GaAlCu2O4 (P-3m1, #164) / DFT (PBEsol) / average electron effective mass 0.54 m₀
MoSeTe, sheet / DFT (PBE) (remark: doubtful) / E_vac − E_CBM 3.5 eV
AlB5N6 (Amm2, #38) / PBE+D3(BJ) / length of lattice vector a 6.447 Å / b-axis lattice constant 2.590 Å / unit-cell parameter c 13.76 Å / ρ 2.387 g/cm3 / average distance from each atom to its closest neighbor 1.475 Å
SnTiBa2O6 (Fm-3m, #225), -2.4% biaxial strain in the (001) plane / DFT (PBEsol) / static dielectric constant ε_0 31
Co5PdGeSi5 (Pmm2, #25) / MACE-MPA-0 (machine-learned potential) / lowest q = 0 optical phonon frequency ν_opt (minus sign if imaginary) 63.44 cm⁻¹
MoWS3Se (P3m1, #156) / HSE06@PBE / computed direct band gap 1.968 eV
TiSi5C6 (P3m1, #156) / HSE03 / computed band gap 1.4 eV
tetragonal WSi2, -1.2% biaxial strain in the (001) plane / WC / volume per atom 13 Å³/atom; vs expt.: unstrained WSi2 (I4/mmm): volume = 13.48 Å³/atom (diffraction)
HgBr (I4/mmm), -1.6% uniaxial strain along [100] / MACE-MPA-0+D3(BJ) (machine-learned potential) / volume per atom 31 Å³/atom; vs expt.: unstrained HgBr (I4/mmm): volume = 30.00 Å³/atom (diffraction)
MnCr3Se4 (P2/m, #10), +2.4% uniaxial strain along [100] / DFT (PBEsol) / length of lattice vector a 6.037 Å / b-axis lattice constant 3.557 Å / unit-cell parameter c 6.166 Å / ρ 6.606 g/cm3 / average distance from each atom to its closest neighbor 2.532 Å / distance from selenium to the closest atom in its first coordination shell 2.511 Å
W2GaCuO8 (P2, #3) / DFT (PBEsol) / G_VRH 67.63 GPa / E_VRH 179.8 GPa
Sn2La3Ca3 (Pmmm, #47), -4.5% biaxial strain in the (001) plane / optB88-vdW / mean density of states in a window of roughly ±0.2 eV centred on E_F 0.940 states/eV per atom / E_strained − E_unstrained 34.21 meV/atom / average in-plane stress (tensile positive) -3.985 GPa